compound, symmetry, experiment, functional, remark, result
rhombohedral Y3Zr9Pt9Au3Sb14As2, R3, -, DFT-HSE06, -, theoretical minimum direct energy gap 1.19 eV; theoretical band gap including spin-orbit coupling 1.00 eV
rhombohedral MoB2S4, R-3m, -, DFT-HSE06, -, theoretical minimum direct energy gap 2.44 eV; theoretical band gap including spin-orbit coupling 1.67 eV
orthorhombic Mg2Si5O12, I222, -, DFT-HSE06, -, theoretical minimum direct energy gap 7.14 eV
CuGaGeSiAs2P2, P1, -, DFT-HSE06, -, theoretical minimum direct energy gap 1.31 eV; theoretical band gap including spin-orbit coupling 1.08 eV; theoretical density 4.56 g cm⁻³; signed distance to the hull of all other phases (positive above) 14 meV per atom
orthorhombic Cu2ZnBSe3Cl, Pmn2_1, -, DFT-HSE06, -, theoretical minimum direct energy gap 1.98 eV; theoretical density 4.85 g cm⁻³; signed distance to the hull of all other phases (positive above) 63 meV per atom
ZnW6O12, R-3, -, r2SCANh, -, theoretical minimum direct energy gap 2.07 eV; theoretical band gap including spin-orbit coupling 2.05 eV; theoretical density 9.99 g cm⁻³
ZnGaAlSiAs4, I-4, -, HSEsol, -, theoretical minimum direct energy gap 1.81 eV; theoretical band gap including spin-orbit coupling 1.72 eV; theoretical density 4.67 g cm⁻³; signed distance to the hull of all other phases (positive above) 4 meV per atom
orthorhombic Zn2Ru5Te12, Pmn2_1, -, DFT-HSE06, -, theoretical minimum direct energy gap 1.29 eV
trigonal SiPCl, P3m1, -, DFT-r2SCAN, -, theoretical minimum direct energy gap 3.01 eV
monoclinic Rb2ZnBr4, P2_1/m, -, DFT-HSE06, -, theoretical minimum direct energy gap 4.91 eV; theoretical band gap including spin-orbit coupling 4.82 eV
tetragonal HgZnSiSe4, I-4, -, r2SCAN+rVV10, -, theoretical minimum direct energy gap 1.57 eV
cubic Ba2AgP, Fm-3m, -, DFT-HSE06, -, theoretical minimum direct energy gap 0.90 eV
Ga2HfSnO7, P-1, -, DFT-HSE06, -, theoretical minimum direct energy gap 4.57 eV; theoretical density 7.17 g cm⁻³; signed distance to the hull of all other phases (positive above) 73 meV per atom
zinc blende CdS, F-43m, band gap 2.41 eV (cubic), DFT-HSE06, -, theoretical minimum direct energy gap 2.11 eV
delafossite LuAgO2, -, -, DFT-HSE06, -, theoretical minimum direct energy gap 4.37 eV; theoretical band gap including spin-orbit coupling 3.47 eV
monoclinic Ba2CuO3, C2/m, -, r2SCAN+U, -, theoretical minimum direct energy gap 0.76 eV; theoretical band gap including spin-orbit coupling 0.68 eV
rhombohedral AuScO2, R-3m, -, DFT-HSE06, -, theoretical minimum direct energy gap 2.95 eV
Ba3AlN3, C2/m, -, DFT-HSE06, -, theoretical minimum direct energy gap 1.95 eV
hexagonal CsKAs, P6_3/mmc, -, r2SCAN+rVV10, -, theoretical minimum direct energy gap 0.36 eV
Sm4Ti3O12, R-3, -, DFT-HSE06, 4f levels left out, theoretical minimum direct energy gap 4.52 eV
Cd2TeS, P-4m2, -, DFT-HSE06, -, theoretical minimum direct energy gap 1.35 eV
ZnAlSbTe, Pmn21, -, DFT-HSE06, -, theoretical minimum direct energy gap 2.22 eV
tetragonal Be6Al6C3Se5S4, P-4m2, -, DFT-HSE06, -, theoretical minimum direct energy gap 2.71 eV
monoclinic In4Sn(PF6)4Cl2, C2, -, DFT-HSE06, -, theoretical minimum direct energy gap 5.02 eV
Y2Zr2O7, Fd-3m, -, DFT-HSE06, -, theoretical minimum direct energy gap 4.55 eV; theoretical density 5.47 g cm⁻³; signed distance to the hull of all other phases (positive above) 54 meV per atom
Lu2O2(O2), C2/m, -, DFT-HSE06, -, theoretical minimum direct energy gap 5.96 eV
SnSiF6, R-3m, -, HSE06+D3, -, theoretical minimum direct energy gap 6.72 eV; theoretical density 4.58 g cm⁻³; signed distance to the hull of all other phases (positive above) 23 meV per atom
cubic BeAl2O4, Fd-3m, "BeAl2O4 (chrysoberyl, Pnma): band gap 9.0 eV (single crystal)", DFT-HSE06, -, theoretical minimum direct energy gap 8.64 eV
CuGaAlF7, Imma, -, DFT-HSE06, -, theoretical minimum direct energy gap 3.23 eV; theoretical band gap including spin-orbit coupling 3.12 eV
tetragonal SiSe2, I-42d, SiSe2 (phase not stated): density 3.665 g/cm³, DFT-HSE06, -, theoretical minimum direct energy gap 3.33 eV; theoretical density 1.95 g cm⁻³; signed distance to the hull of all other phases (positive above) 16 meV per atom
cubic ordered Ga0.5Al1.5O3, Ia-3, "Ga0.5Al1.5O3 (alloy, R-3c): band gap 7.88 eV (film, XPS energy-loss onset)", DFT-HSE06, -, theoretical minimum direct energy gap 6.40 eV; theoretical density 4.53 g cm⁻³; signed distance to the hull of all other phases (positive above) 56 meV per atom
orthorhombic AgSi2P3, Cmc2_1, -, HSEsol, -, theoretical minimum direct energy gap 1.79 eV; theoretical band gap including spin-orbit coupling 1.71 eV; theoretical density 3.74 g cm⁻³; signed distance to the hull of all other phases (positive above) 1 meV per atom